Q: What does optPBE-vdW give for monoclinic CaCu2Sn2 in No. 12 (remark: doubtful: it includes the strain energy of another functional's geometry)?
A: The formation energy from the elements is -0.3 eV atom⁻¹.

Q: What does PBEsol give for monoclinic ordered PdPbSe0.5S0.5 in No. 7 ((2,2) superlattice)?
A: The formation energy from the elements is -0.4 eV atom⁻¹.

Q: What does SevenNet-0 (machine-learned potential) give for TiZnMg2 in P4/mmm?
A: The formation energy from the elements is 0.0 eV atom⁻¹.

Task: estimate the r2SCAN result for tetragonal CsBaSb in No. 129.
Answer: formation energy from the elements -1.0 eV atom⁻¹

Q: What does PET-MAD-S 1.6 (machine-learned potential) give for tetragonal Hf2Zr2CN2 in No. 119 ((1,1) superlattice)?
A: The formation energy from the elements is -1.5 eV atom⁻¹.

Task: estimate the SOGGA result for SrLu2H8 in P4/mmm.
Answer: formation energy from the elements -0.4 eV atom⁻¹

Q: What does PET-OMat-S (machine-learned potential) give for TaCoMo in P-4m2 (2 + 2 superlattice)?
A: The formation energy from the elements is 0.0 eV atom⁻¹.

Q: What does HSE06 give for BaPtGaSn2 in I4mm?
A: The formation energy from the elements is -0.8 eV atom⁻¹.

Q: What does PBEsol give for orthorhombic TiCrAu10 in No. 47 ((1,1) superlattice)?
A: The formation energy from the elements is -0.1 eV atom⁻¹.

Q: What does mBEEF give for WAl5 in P6322?
A: The formation energy from the elements is -0.2 eV atom⁻¹.

Task: estimate the HSE06 result for monoclinic KBiSTe in No. 11 (remark: doubtful: it includes the strain energy of another functional's geometry).
Answer: formation energy from the elements -0.7 eV atom⁻¹

Q: What does PBEsol give for rhombohedral NbWB4 in No. 166 ((2,2) superlattice)?
A: The formation energy from the elements is -0.5 eV atom⁻¹.

Q: What does PBEsol give for trigonal Co2PtNi3 in No. 156?
A: The formation energy from the elements is 0.1 eV atom⁻¹.

Q: What does optPBE-vdW give for Fe3Cd in Pm-3n?
A: The formation energy from the elements is 0.4 eV atom⁻¹.

Measurements on RuO2 (P42/mnm) find a formation enthalpy of -313.5 kJ/mol (298.15 K, solid-electrolyte emf with measured heat capacities).
Q: What does HSE06 give for rutile ruthenium dioxide (remark: doubtful: it includes the strain energy of another functional's geometry)?
A: The formation energy from the elements is -1.0 eV atom⁻¹.

Task: estimate the HSE06 result for hexagonal Ni6SnSb in No. 187 ((1,1) superlattice) (remark: doubtful: it includes the strain energy of another functional's geometry).
Answer: formation energy from the elements -0.2 eV atom⁻¹

Q: What does PBEsol+D3(BJ) give for trigonal Ag4Au2InSn in No. 156 ((2,2) superlattice) (remark: doubtful: it includes the strain energy of another functional's geometry)?
A: The formation energy from the elements is 0.1 eV atom⁻¹.

Task: estimate the r2SCAN result for tetragonal ordered Sr0.5Ca0.5NbO3 in No. 123 ((1,1) superlattice).
Answer: formation energy from the elements -3.0 eV atom⁻¹

Task: estimate the LDA result for monoclinic TiSnSe4 in No. 12 (remark: doubtful: it includes the strain energy of another functional's geometry).
Answer: formation energy from the elements -0.7 eV atom⁻¹

Task: estimate the PBEsol result for tetragonal Fe2CuCo2NiCd2 in No. 115.
Answer: formation energy from the elements 0.2 eV atom⁻¹

Task: estimate the r2SCAN result for monoclinic ordered Hf1.5Zr1.5Pt2Ni in No. 6 ((1,1) superlattice).
Answer: formation energy from the elements -1.0 eV atom⁻¹

Q: What does WC give for cubic TiRhCu4 in No. 216?
A: The formation energy from the elements is -0.2 eV atom⁻¹.

Q: What does r2SCAN give for hexagonal YGaCO in No. 186?
A: The formation energy from the elements is -1.6 eV atom⁻¹.

Task: estimate the PBEsol result for orthorhombic Mo2SiP in No. 26 ((1,1) superlattice).
Answer: formation energy from the elements -0.5 eV atom⁻¹

Task: estimate the HSE06 result for CoPdMn2 in R-3m (remark: doubtful).
Answer: formation energy from the elements -0.3 eV atom⁻¹

Task: estimate the PBEsol result for orthorhombic CoAgPtNiAl4 in No. 25 ((2,2) superlattice).
Answer: formation energy from the elements -0.6 eV atom⁻¹

Q: What does r2SCAN give for monoclinic Mg2Zn2Cd2S4TeSe in No. 8 ((2,2) superlattice)?
A: The formation energy from the elements is -1.0 eV atom⁻¹.

Task: estimate the r2SCAN result for monoclinic Ir4In3Pb3 in No. 10 ((1,1) superlattice).
Answer: formation energy from the elements 0.0 eV atom⁻¹

Q: What does PET-OMat-S (machine-learned potential) give for tetragonal ordered LaYMgAl0.5Ga0.5 in No. 99 ((1,1) superlattice)?
A: The formation energy from the elements is -0.3 eV atom⁻¹.

Q: What does MACE-MPA-0 (machine-learned potential) give for orthorhombic TiAlRu in No. 47 ((1,1) superlattice)?
A: The formation energy from the elements is -0.5 eV atom⁻¹.

Q: What does HSE06 give for hexagonal ordered FrZn0.5Cd0.5As in No. 187 ((1,1) superlattice)?
A: The formation energy from the elements is -0.4 eV atom⁻¹.

Q: What does MACE-MPA-0 (machine-learned potential) give for cubic Cr6CoRh in No. 200 ((1,1) superlattice)?
A: The formation energy from the elements is 0.1 eV atom⁻¹.